{"formula": "CsTiBr3", "sg": "P63/mmc", "case": "+3% uniaxial strain along [1-100]", "xc": "PBE", "mean transverse normal strain [%]": -0.647}
{"formula": "CrBr₂", "sg": "P1̄", "case": "biaxial ε_∥ = +1%, (001) plane", "xc": "PBE+D3(BJ)", "average volume per atom [Å^3/atom]": 26.0}
{"formula": "Ag2Bi3", "sg": "P-3m1", "xc": "PBE", "D(E) averaged from about 0.2 eV below to about 0.2 eV above E_F [states/eV per atom]": 0.439}
{"formula": "VCuBr2F", "sg": "P2/m", "xc": "HSEsol", "calculated bandgap [eV]": 1.95}
{"formula": "Ni", "sg": "Fm3̄m", "xc": "PBE", "average volume per atom [Å^3/atom]": 10.9, "measured": "volume = 10.94 Å³/atom (diffraction)"}
{"formula": "TlAlTe₂", "sg": "I4/mcm", "xc": "r2SCAN", "E_form [eV/atom]": -0.57}
{"formula": "rhombohedral Bi", "sg": "R-3m", "case": "-1.5% biaxial strain in the (0001) plane", "xc": "r2SCAN", "remark": "without LO-TO splitting", "top zone-centre optical mode [1/cm]": 119, "measured": "unstrained Bi (rhombohedral, R-3m): highest zone-centre phonon = 90 cm⁻¹ (single crystal, 300 K, Raman scattering)"}
{"formula": "Ni₃Cu₂Al₅", "sg": "P4/mmm", "case": "under uniaxial strain of +1.5% in the [110] direction", "xc": "PBE", "remark": "doubtful", "energy difference ΔE with respect to the unstrained lattice [meV/atom]": 1.467}
{"formula": "Pb₆S₅Se", "sg": "C2/m", "case": "at 8 GPa", "xc": "PBEsol", "average volume per atom [Å^3/atom]": 23.4}
{"formula": "SnHfGe2", "sg": "P-4m2", "xc": "PET-OMat-S (machine-learned potential)", "elastic stiffness constant C44 [GPa]": 4.27, "Poisson's ratio (Voigt–Reuss–Hill average)": 0.440, "longitudinal wave speed c_L in a polycrystal [km s⁻¹]": 3.155, "polycrystalline transverse sound velocity [km s⁻¹]": 1.031, "Debye characteristic temperature from elastic data [K]": 112.8}
{"formula": "AsI₃", "sg": "R3̄", "case": "under uniaxial strain of +1% in the [11̄00] direction", "xc": "r2SCAN+D3(BJ)", "remark": "doubtful", "m_h* (harmonic average over directions) [m_e]": 1.431}
{"formula": "ZrSnO₄", "sg": "Cmmm", "xc": "PBE", "remark": "without LO-TO splitting", "top zone-centre optical mode [1/cm]": 725}
{"formula": "MoSnS₄", "case": "two-dimensional (2D) nanosheet", "xc": "LDA", "work function Φ [eV]": 5.90}
{"formula": "NaYAsBr", "sg": "R3m", "case": "biaxial ε_∥ = +1%, (0001) plane", "xc": "LDA", "lowest zone-center optical phonon frequency (negative if imaginary) [1/cm]": 74.03, "orientationally averaged electronic relative permittivity ε_r,∞": 6.802}
{"formula": "Fe₆GeAs", "sg": "R3̄m", "case": "at the lattice parameters of Ru₆GeAs", "xc": "PBEsol", "net spin moment [Bohr magnetons per atom]": 1.79}
{"formula": "Zn₂SiO₄-II", "xc": "mBJ", "remark": "doubtful", "m_h* (harmonic average over directions) [m_e]": 3.422}
{"formula": "Rb₃TiF₇", "sg": "P4/mbm", "case": "[100] axis strained by -1.5%, remaining dimensions unchanged", "xc": "PBE", "average nearest-neighbour interatomic distance [Å]": 2.259, "minimum first-shell distance around Rb [Å]": 2.814, "longest Rb–neighbour distance in the first coordination sphere [Å]": 3.104}
{"formula": "C54-TiSi₂", "case": "under uniaxial strain of -1% in the [001] direction", "xc": "PBEsol", "average volume per atom [Å^3/atom]": 13.8, "measured": "unstrained TiSi2 (Fddd): volume = 14.14 Å³/atom (diffraction)"}
{"formula": "rutile GeO₂", "case": "biaxial ε_∥ = +1%, (001) plane", "xc": "PBE", "calculated bandgap [eV]": 1.29, "measured": "unstrained GeO2 (rutile, P42/mnm): band gap = 4.68 eV"}
{"formula": "WTi₃Si₂Ta₂", "sg": "Pm", "xc": "PBEsol", "E_form [eV/atom]": -0.23}
{"formula": "FeCoNi", "sg": "P3m1", "case": "+2% uniaxial strain along [0001]", "xc": "LDA", "net spin moment [Bohr magnetons per atom]": 1.44, "measured": "unstrained Fe0.333Co0.333Ni0.333 (alloy, Fm-3m): saturation moment per atom = 1.702 μB (5 K, SQUID magnetometry)"}
{"formula": "CaSnO₃", "sg": "Pm3̄m", "case": "at the lattice parameters of SrSnO₃", "xc": "PBE", "shear modulus (VRH average) [GPa]": 76.32, "E_Hill [GPa]": 190.4, "elastic stiffness constant C11 [GPa]": 249.8, "elastic stiffness constant C12 [GPa]": 63.78, "elastic stiffness constant C44 [GPa]": 66.85, "measured": "unstrained CaSnO3 (Pnma): shear modulus = 89.3 GPa (powder, ultrasonic interferometry)"}
{"formula": "RuPb₂", "sg": "Pnnm", "case": "at the lattice parameters of RuSb₂", "xc": "PBE", "D(E) averaged from about 0.2 eV below to about 0.2 eV above E_F [states/eV per atom]": 0.504}
{"formula": "Al₃As₂Sb", "sg": "P3m1", "case": "under biaxial strain of +1.5% in the (101̄0) plane, other dimensions fixed", "xc": "r2SCAN", "average nearest-neighbour interatomic distance [Å]": 2.516, "minimum first-shell distance around Al [Å]": 2.490, "longest Al–neighbour distance in the first coordination sphere [Å]": 2.695}
{"formula": "GaAlN₂", "sg": "Pm", "xc": "HSE06@PBE", "calculated bandgap [eV]": 3.07}
{"formula": "Y₂NiCoO₆", "sg": "P6̄m2", "xc": "r2SCAN", "remark": "not the ground state", "D(E) averaged from about 0.2 eV below to about 0.2 eV above E_F [states/eV per atom]": 0.576, "spin polarization near the Fermi level [%]": -80.27, "largest atomic spin magnetic moment [μ_B]": 1.837}
{"formula": "MgZnO₂", "sg": "P6̄m2", "case": "[0001] axis strained by +1.6%, remaining dimensions unchanged", "xc": "rigid-ion Morse (force field)", "energy difference ΔE with respect to the unstrained lattice [meV/atom]": 2.113, "uniaxial tensile stress (negative in compression) [GPa]": 3.691}
{"formula": "CdBr2", "case": "sheet, on the lattice of HgBr2", "xc": "PBE+D3(BJ)", "remark": "doubtful", "m_h* (harmonic average over directions) [m_e]": 1.718}
{"formula": "InGaAlP₃", "sg": "P3m1", "case": "under uniaxial strain of -1.5% in the [11̄00] direction", "xc": "PET-OMAD-S (machine-learned potential)", "average volume per atom [Å^3/atom]": 21.8}
{"formula": "BiSbSe2Te", "sg": "R3m", "case": "-1.5% biaxial strain in the (0001) plane", "xc": "PET-OMat-S+D3(BJ) (machine-learned potential)", "average volume per atom [Å^3/atom]": 28.8}
{"formula": "Si3Ge3N8", "sg": "Pm", "case": "+2.25% biaxial strain in the (010) plane, other dimensions held", "xc": "HSE06@PBE", "calculated minimum direct band gap [eV]": 4.100}
{"formula": "TiTaO₄", "sg": "Cmmm", "xc": "WC", "E_form [eV/atom]": -3.13}